First-principles data

DFT (PBE) run on yttria (Y₂O₃) (R3̄c) finished: computed smallest direct gap = 4.704 eV; vs measured: Y2O3 (Ia-3): band gap = 5.6 eV (approximate)
DFT-LDA run on hexagonal GST-147 (P3̄m1), -2.4% biaxial strain in the (0001) plane finished: mean atomic volume = 30 Å3/atom
r2SCAN+D3(BJ) run on Sn₂ZrHfS₈ (Pm), +2% biaxial strain in the (001) plane, other dimensions held finished: average electron effective mass = 0.81 mₑ
DFT (PBE) run on magnesium metasilicate perovskite finished: E_form = -2.6 eV/atom; vs measured: formation enthalpy = -1445.1 kJ/mol (perovskite, 298.15 K)
hybrid DFT (HSE06) run on rhombohedral bismuth(III) selenide finished: computed band-gap energy = 0.6 eV; vs measured: band gap = 0.2 eV (trigonal layered, optical measurement)
DFT (PBE) run on Ga₄AsSb₃ (P4̄3m) (remark: without LO-TO splitting) finished: highest phonon wavenumber at q = 0 (without LO–TO splitting) = 226 1/cm
SCAN run on PbGeO₄ (Cmmm) finished: E_form = -1.3 eV/atom
DFT (PBEsol) run on Au₂LiRb (P4/mmm), at 4 GPa finished: mean atomic volume = 20 Å3/atom
DFT (r2SCAN) run on W₃Mo (Ama2) finished: mean atomic volume = 16 Å3/atom
PET-OMat-S (machine-learned potential) run on Hg₄MgSe₅ (I4̄m2) finished: shear modulus (VRH average) = 14.94 GPa, aggregate Young's modulus Y (VRH) = 40.01 GPa, single-crystal elastic constant C11 = 67.67 GPa, single-crystal elastic constant C12 = 22.74 GPa, single-crystal elastic constant C13 = 35.89 GPa, single-crystal elastic constant C33 = 50.22 GPa
DFT (PBEsol) run on VPrO₃ (Pm3̄m) finished: maximum site-projected spin moment = 2.164 μB; vs measured: VPrO3 (P21/c): ordered moment = 1.62 μB (single crystal, for Pr, 10 K, single-crystal neutron diffraction)
HSE06@PBE run on NbLiS₃ (R3̄), -0.75% uniaxial strain along [1-100] finished: computed band-gap energy = 1.8 eV
BLYP run on Bi₂SeTe₂, two-dimensional (2D) nanosheet finished: ionisation energy = 5.1 eV
GW (G₀W₀@PBE) run on silica (SiO₂) (I4₁/amd) finished: computed band-gap energy = 9.0 eV; vs measured: SiO2 (phase not stated): band gap = 9.0 eV (300 K)
r2SCAN+D4 run on Ag2InGaTe4 (Fmm2), +3.6% uniaxial strain along [010] finished: energy relative to the unstrained structure = 5.663 meV atom⁻¹, σ_uniaxial (tensile > 0) = 1.560 GPa
PET-OMat-S (machine-learned potential) run on HfZrN₂ (P4/mmm), on the lattice of ZrTiN2 finished: single-crystal elastic constant C44 = 108.3 GPa, Hill-averaged Poisson ratio = 0.302, polycrystalline longitudinal sound velocity = 7.113 km s⁻¹, isotropic aggregate V_S = 3.789 km s⁻¹, elastic Debye temperature θ_D = 566.2 K
DFT (PBEsol) run on Ga₃Al₃N₄As₂ (P3m1), +1.6% biaxial strain in the (0001) plane finished: lattice strain Δd/d_0 of the (0001) planes = -1.054 %
DFT-LDA run on GaIn₃Te₂Se₂ (P3m1), +1% uniaxial strain along [1-100] finished: energy relative to the unstrained structure = 0.507 meV atom⁻¹, σ_uniaxial (tensile > 0) = 0.547 GPa
PW91 run on Nb5MoC3B3 (P3m1), at 5 GPa finished: density of electronic states g(E) within roughly 0.4 eV on either side of the Fermi level = 0.434 states/eV per atom
DFT (PBEsol) run on ErHf2Zr (Pmm2) finished: density of electronic states g(E) within roughly 0.2 eV on either side of the Fermi level = 1.904 states/eV per atom, average v_F = 1.231 10⁵ m/s, spin polarization ratio near the Fermi energy = -44.67 %, maximum site-projected spin moment = 2.522 μB
DFT (PBEsol) run on Y2Sc3N5 (C2/m), -1.6% uniaxial strain along [100] finished: computed band-gap energy = 0.0 eV
DFT (PBEsol) run on TaSiC2 (P63mc) (remark: doubtful: it includes the strain energy of another functional's geometry) finished: E_form = 0.1 eV/atom
DFT (PBEsol) run on Nb₃W (Pmma) (remark: without LO-TO splitting) finished: highest phonon wavenumber at q = 0 (without LO–TO splitting) = 248 1/cm
DFT (PBEsol) run on BaSrZrNbO6 (F-43m) finished: mean atomic volume = 14 Å3/atom